At the PBEsol level, hexagonal Ni$_3$Sn (0001) (d$_{slab}$ = 10.5 Å) shows a surface energy of 1.67 J/m2.
According to LDA, orthorhombic Ta$_2$AsP (010) [Imm2, No. 44] (d$_{slab}$ = 10.2 Å) (remark: doubtful: it includes the strain energy of another functional's geometry) has a surface energy of 2.98 J/m2.
According to r²SCAN, Mg on the In site (site 3 of 3) in trigonal In$_3$GaAl$_2$As$_6$ [P3m1, No. 156] (1 out of 9) has a calculated widest gap near the Fermi level of 0.565 eV and a calculated gap between filled and empty levels of 0.000 eV.
At the PBE level, Ag on the In site (next to 9 Ta) in hexagonal Ta$_6$In$_5$ [P6$_3$/mmc, No. 194] (1 out of 20) shows a substitution energy of 0.91 eV.
At the PBE level, the (100) surface of Y2ScInN4 [I4/mmm] (11.9 Å film) shows an electron affinity of 3.12 eV.
At the rVV10 level, a sheet of 2H-WTe2 [P63/mmc] (1 layer) shows an ionization potential of 4.82 eV.
At the WC level, K on the Ba site (12-fold site) in trigonal Ba$_3$SrNb$_2$O$_9$ [P$\bar{3}$m1, No. 164] (1 out of 6) (remark: doubtful: the moment doesn't fit the electron count, so bands are partly filled on this k-mesh) shows a calculated widest gap near the Fermi level of 2.839 eV and a calculated gap between filled and empty levels of 0.000 eV.
At the PBE level, a neutral S interstitial in Cd5S2SeTe2 [Cm] (30-atom cell, from the pure elements) (remark: doubtful: it includes the strain energy of another functional's geometry) shows a formation energy of 1.10 eV.
At the PBE level, Fe2Ni2AuCu [Pm] shows a density of states within about 0.4 eV of the Fermi level of 0.882 states/eV per atom, a spin polarisation near the Fermi level of -58.61 % and a largest spin moment on one atom of 2.681 μB.
According to SCAN, tetragonal CaPd$_2$Si$_2$ [I4/mmm, No. 139] has a density of states within about 0.4 eV of the Fermi level of 0.483 states/eV per atom.
According to PBEsol, Bi on the Ge site (site 1 of 3) in rhombohedral Sn$_2$Si$_2$CGe$_3$ [R3m, No. 160] (1 out of 12) has a density of states within about 0.4 eV of the Fermi level of 0.166 states/eV per atom.
At the LDA level, NiAs-type zirconium monotelluride shows a calculated band gap of 0.00 eV.
At the PBE level, Bi substituting for Te in trigonal Te [P3221] (1 in 27) (remark: doubtful) shows a substitution energy of -0.11 eV.
According to PBEsol, RhCo2 [P-3m1] has a magnetic moment of 1.35 μB/atom.
According to PET-OMat-S (machine-learned potential), orthorhombic hafnium monocarbide [Immm, No. 71] has a volume of 12.5 Å³/atom.
At the rSCAN level, a slab cut parallel to the (010) plane of lead(II) telluride (thickness t ≈ 8 Å) shows an electron affinity of 3.92 eV.
In the lab, bulk ZnAs (Pbca) shows a band gap of 0.9 eV (diffuse reflectance). At the HSE06@PBE level, the (001) surface of ZnAs [Pbca] (7.6 Å film) shows a calculated band gap of 1.39 eV.
According to PBE, a sheet of MoTe2 has a work function of 4.42 eV.
At the PBE level, tetragonal KNaAu$_2$ (110) [P4/mmm, No. 123] (d$_{slab}$ = 10.7 Å) shows a work function of 2.81 eV.
At the PBEsol level, tetragonal PdNiGe [P4/nmm, No. 129] shows a density of states within about 0.2 eV of the Fermi level of 0.163 states/eV per atom.
According to PBE, the (110) surface of zinc-blende SiGe [F-43m] (7.9 Å film, hydrogen-capped) has an ionization potential of 4.62 eV.
According to LDA, a sheet of Sn2GeSe6 [P-31m] (1 layer) has a calculated smallest direct gap of 0.728 eV.
According to MACE-MPA-0 (machine-learned potential), hexagonal NiFe [P$\bar{6}$m2, No. 187] has a formation energy of 0.02 eV/atom.
At the MACE-MPA-0 (machine-learned potential) level, orthorhombic HfMoSi (010) [Pnma, No. 62] (d$_{slab}$ = 5.2 Å) shows a surface energy of 2.56 J/m2.
At the LDA level, a neutral Te-on-Cd antisite in PbCdTe2 [R-3m] (28-atom cell) shows a density of states within about 0.4 eV of the Fermi level of 0.274 states/eV per atom.
At the PBE+D3(BJ) level, monoclinic TiPtSTe$_3$ [Pm, No. 6] shows a calculated band gap of 0.00 eV.
According to PBE, Zn6Se2STe3 [P31m] has a density of 5.158 g/cm³, a mean distance to the nearest neighbour of 2.483 Å, a lattice constant a of 7.234 Å, a lattice constant c of 6.857 Å, a mean distance from Se to its 4 nearest neighbours of 2.540 Å and a mean distance from S to its 4 nearest neighbours of 2.418 Å.
At the PET-OMAD-S (machine-learned potential) level, trigonal Si$_3$Ge$_2$Sn [P3m1, No. 156] shows an elastic constant C44 of 31.01 GPa, a Poisson's ratio (Hill average) of 0.274, a Vickers hardness (empirical estimate) of 5.463 GPa, a longitudinal speed of sound in a polycrystal of 5.276 km/s, a transverse speed of sound in a polycrystal of 2.945 km/s and an elastic Debye temperature of 342.7 K.
According to PET-MAD-S 1.6 (machine-learned potential), a neutral vacancy on the Si sublattice (site 5 of 8) in trigonal GeSi$_2$ [P3m1, No. 156] (in the germanium-rich limit, using a cell of 48 atoms) has a formation energy of 3.59 eV.
According to AM05, tetragonal Fe$_5$Co$_4$Pd [P4/mmm, No. 123] (remark: doubtful: it includes the strain energy of another functional's geometry) has a formation energy of -0.01 eV/atom.
At the r²SCAN level, cubic PdTeSe [P2$_1$3, No. 198] shows a density of states within about 0.4 eV of the Fermi level of 0.531 states/eV per atom and an energy of mixing from PdSe2 and PdTe2 in the Pa-3 structure of -5.924 meV/atom.
At the LDA level, rhombohedral cadmium silicon arsenide (11$\bar{2}$0) [R3m, No. 160] (d$_{slab}$ = 8.3 Å) shows an ionization potential of 4.98 eV.